Task: estimate the vdW-DF-cx result for Ca6SeTe3S2 (space group C2).
Answer: calculated smallest direct gap 2.032 eV

Task: estimate the PBEsol result for rhombohedral Cd2Hg3Te5 (space group R3m).
Answer: elastic constant C44 12.14 GPa, Poisson's ratio (Hill average) 0.349, longitudinal speed of sound in a polycrystal 2.922 km/s, transverse speed of sound in a polycrystal 1.408 km/s and elastic Debye temperature 144.9 K

In the lab, CdGeAs2 (I-42d) shows a highest zone-centre phonon of 273.7 cm⁻¹ (room-temperature micro-Raman).
Q: What does LDA give for chalcopyrite CdGeAs2 (space group I-42d) (remark: without LO-TO splitting)?
A: The highest zone-center phonon frequency is 265 cm⁻¹.

Task: estimate the SevenNet-l3i5 (machine-learned potential) result for trigonal RhPt2Al2 (space group P-3m1).
Answer: elastic constant C44 33.89 GPa, Poisson's ratio (Hill average) 0.390, longitudinal speed of sound in a polycrystal 4.621 km/s, transverse speed of sound in a polycrystal 1.959 km/s and elastic Debye temperature 263.8 K

Task: estimate the r2SCAN result for rhombohedral La2InFeO6 (space group R-3) (remark: not the ground state; without LO-TO splitting).
Answer: highest zone-center phonon frequency 662 cm⁻¹

Task: estimate the PBEsol result for orthorhombic ScAlTa2O8 (space group Cmmm) (remark: without LO-TO splitting).
Answer: highest zone-center phonon frequency 826 cm⁻¹

Q: What does r2SCAN+SOC give for B2 TiCo ([001]–[110] shear strain: +4.5%)?
A: The density of states within about 0.2 eV of the Fermi level is 0.612 states/eV per atom, the largest spin moment on one atom is 1.358 μB and the largest orbital moment on one atom, in size is 0.039 μB.

Experimentally, unstrained BaRuO3 (R-3m) has a volume of 13.78 Å³/atom (diffraction).
Task: estimate the PBEsol result for 9R-BaRuO3 ([0001] axis strained uniaxially by -1.6%).
Answer: volume 13.3 Å³ per atom

Q: What does SevenNet-0 (machine-learned potential) give for hexagonal CeNiAs (space group P63/mmc)?
A: The volume is 19.4 Å³ per atom.

In experiments on unstrained ZnS0.5Te0.5 (alloy), the band gap is 2.36 eV.
Task: estimate the r2SCAN+rVV10 result for rhombohedral Zn2STe (space group R3m) ([0001]–[1-100] shear strain: +5.4%).
Answer: calculated band gap 0.75 eV

Q: What does r2SCAN give for tetragonal HfNbMo6 (space group P4/mmm)?
A: The resistivity at 300 K is 6.5 μΩ cm.

Q: What does r2SCAN give for tetragonal LiBrF4 (space group I-4)?
A: The mean electronic relative permittivity is 2.287, the long-wavelength refractive index (mean over directions) is 1.512 and the birefringence (extraordinary less ordinary index) is -0.270.

Task: estimate the LDA result for cubic KAgNaIrH6 (space group F-43m).
Answer: mean electronic relative permittivity 5.052, long-wavelength refractive index (mean over directions) 2.248 and birefringence (extraordinary less ordinary index) 0.000

Q: What does LDA give for monoclinic SbTe5 (space group P2/m) ((001)-plane biaxial strain: +1%)?
A: The volume is 31.5 Å³ per atom.

Task: estimate the PET-OMAD-S (machine-learned potential) result for orthorhombic Ti2GaGe3 (space group Amm2).
Answer: shear modulus (Hill average) 76.56 GPa, Young's modulus (Hill average) 187.4 GPa, Poisson's ratio (Hill average) 0.224, longitudinal speed of sound in a polycrystal 5.615 km/s, transverse speed of sound in a polycrystal 3.348 km/s and elastic Debye temperature 442.2 K

Q: What does r2SCAN give for trigonal Ga2AlN3 (space group P3m1) (pressurized to 5 GPa)?
A: The lattice constant a is 3.129 Å, the lattice constant c is 7.666 Å, the density is 5.326 g/cm³, the mean distance to the nearest neighbour is 1.902 Å, the shortest distance from N to its first shell of neighbours is 1.869 Å and the longest distance from N to its first shell of neighbours is 1.948 Å.

Task: estimate the Stillinger-Weber (force field) result for rhombohedral Zn3Hg2Te5 (space group R3m).
Answer: lowest optical phonon at the zone centre (negative if imaginary) 23.59 cm⁻¹

Task: estimate the HISS result for rhombohedral MgB2GeO6 (space group R-3).
Answer: calculated band gap 7.65 eV

Task: estimate the r2SCAN result for monoclinic Rb2BaThTe4 (space group P2/m).
Answer: formation energy -1.64 eV per atom

Experiment gives LaAuGe (P63mc) a volume of 23.45 Å³/atom (diffraction).
Task: estimate the optPBE-vdW result for hexagonal LaAuGe (space group P-6m2).
Answer: volume 24.6 Å³ per atom

Task: estimate the RPA@r2SCAN result for trigonal Li2TiF6 (space group P-31m).
Answer: formation energy -3.36 eV per atom

Q: What does PBEsol give for cubic Hf2PdAu (space group Fm-3m)?
A: The density of states within about 0.2 eV of the Fermi level is 0.989 states/eV per atom and the mean Fermi velocity is 4.461 10⁵ m/s.

Q: What does r2SCAN give for tetragonal NaLiAg2HfS4 (space group P-42m) ((001)-plane biaxial strain: -2%)?
A: The strain normal to the (001) plane is 1.318 %.

Task: estimate the r2SCAN result for monoclinic MnFePt4Ni4 (space group P2/m) (remark: not the ground state).
Answer: formation energy -0.06 eV per atom